Crystal & Symmetry & System & Method & Remark & Result & observed \\
\hline
Ba$_2$ThCu$_2$Se$_5$ & C2/m & (010) slab, 8.4 Å thin film & SevenNet-0 (machine-learned potential) & - & surface energy per unit area 0.45 J/m2 & - \\
Hf$_2$VN$_3$ & P$\bar{3}$m1 & point defect W$_{\mathrm{V}}$, 1 of 4 replaced & PBEsol & doubtful & D(E) averaged from about 0.4 eV below to about 0.4 eV above E$_F$ 0.508 states/eV per atom & - \\
Pd3AuSb8 & R-3 & Pb substituting for Sb (next to 1 Au, 2 Pd and 1 Sb), 1 in 16 & r2SCAN+rVV10+SOC & doubtful: it includes the strain energy of another functional's geometry & ΔE$_{sub}$ 0.36 eV & - \\
Na$_4$SnSe$_4$ & P$\bar{4}$2$_1$c & - & HSE06 & doubtful: it includes the strain energy of another functional's geometry & ΔH$_f$ -1.03 eV per atom & - \\
Co$_3$Zn & R$\bar{3}$m & (11$\bar{2}$0) slab, 7.5 Å thin film & PBEsol & - & ⟨d$_{NN}$⟩ 2.368 Å; slab thickness between the outermost nuclei 6.656 Å; minimum interatomic distance 2.316 Å & - \\
MgLa2N2 & I4/mmm & - & r2SCAN & - & computed band-gap energy 0.00 eV & - \\
CaSnO$_3$ & - & (110) surface slab, roughly 12 angstroms thick, using the ordered phase's crystallographic axes & HISS & - & EA 3.38 eV & - \\
Hf6SiBi2 & P31m & neutral Bi vacancy, 27-atom cell & vdW-DF-C09 & - & D(E) averaged from about 0.4 eV below to about 0.4 eV above E$_F$ 0.615 states/eV per atom & - \\
YScN$_2$ & I4$_1$/amd & (110) slab, 13.3 Å thin film & r2SCAN+D3(BJ)-ATM & - & E$_{vac}$ − E$_{VBM}$ 3.17 eV & - \\
Mg2PbMnO6 & R3 & Li substituting for Mg (site 1 of 2), 1 in 8 & PBEsol0 & - & computed largest energy gap near the Fermi level 2.312 eV; computed electronic gap between occupied and empty levels 0.000 eV; total spin magnetic moment of the cell 11 μB; largest atomic spin magnetic moment 2.790 μB & - \\
LaPdGeN & P4/nmm & - & PET-MAD-S 1.6 (machine-learned potential) & - & ΔH$_f$ -1.03 eV per atom & - \\
CsAgF$_3$ & Cmmm & point defect V$_{\mathrm{Cs}}$ (q = 0), 30-site supercell & HSE06 & - & D(E) averaged from about 0.4 eV below to about 0.4 eV above E$_F$ 0.192 states/eV per atom & - \\
Ag$_2$AlBO$_4$ & I$\bar{4}$ & (100) slab, 12.0 Å thin film & LDA & doubtful: it includes the strain energy of another functional's geometry & surface energy per unit area 1.62 J/m2 & - \\
Ga$_4$Al$_2$PSb$_3$As$_2$ & P1 & - & r2SCAN & - & reciprocal of the direction-averaged inverse hole effective mass 0.176 mₑ; mixing enthalpy with respect to R3 Ga$_4$Al$_2$PAs$_5$ and R3 Ga$_4$Al$_2$PSb$_5$ 20.70 meV/atom & - \\
AuSb & R-3m & (11-20) surface, 4.1 Å film & MVS & - & D(E) averaged from about 0.2 eV below to about 0.2 eV above E$_F$ 0.261 states/eV per atom & - \\
Mo$_2$N$_3$ & Cm & (010) slab, 4.3 Å thin film & HISS & - & E$_{vac}$ − E$_{VBM}$ 4.20 eV & - \\
BaCu$_2$Al$_3$ & P6/mmm & point defect Al$_{\mathrm{i}}$ (q = 0), 36-site supercell & r2SCAN & doubtful: a label or description may not fit the structure that was computed & maximum host-atom displacement Δr$_{max}$ 2.263 Å & - \\
BaUO$_4$ & Pbcm & point defect F$_{\mathrm{i}}$ (q = 0), 24-site supercell & HSE06 & - & computed electronic gap between occupied and empty levels 2.098 eV; total spin magnetic moment of the cell 1 μB; largest atomic spin magnetic moment 0.671 μB & - \\
U$_3$O$_8$ & P$\bar{3}$1m & - & HSE06 & doubtful & computed band-gap energy 0.00 eV & U3O8 (Amm2): band gap = 1.89 eV (film, UV-vis spectroscopy) \\
Hf$_3$C & P6$_3$22 & - & r2SCAN & - & ρ$_{calc}$ 12.59 g/cc; ⟨d$_{NN}$⟩ 2.266 Å; unit-cell parameter a 5.623 Å; c-axis length 5.276 Å; mean interatomic distance between carbon and its 6 nearest neighbouring atoms 2.266 Å & - \\
TiRuSi & Pnma & (100) slab, 12.1 Å thin film & HSE06 & doubtful: it includes the strain energy of another functional's geometry & surface energy per unit area 3.02 J/m2 & - \\
Zr$_2$IrPtSi$_2$ & Pmn2$_1$ & (100) slab, 5.8 Å thin film & HSE06 & - & electron work function 4.40 eV & - \\
ZrAuGa & P$\bar{6}$m2 & (11$\bar{2}$0) slab, 8.7 Å thin film & PBEsol & - & electron work function 4.56 eV & - \\
PbSnS$_2$ & C2/m & point defect V$_{\mathrm{S}}$ (q = 0) (site 3 of 4), 48-atom simulation cell, with respect to the elemental phases & MACE-MPA-0 (machine-learned potential) & - & defect formation enthalpy ΔH$_f$ 1.32 eV & - \\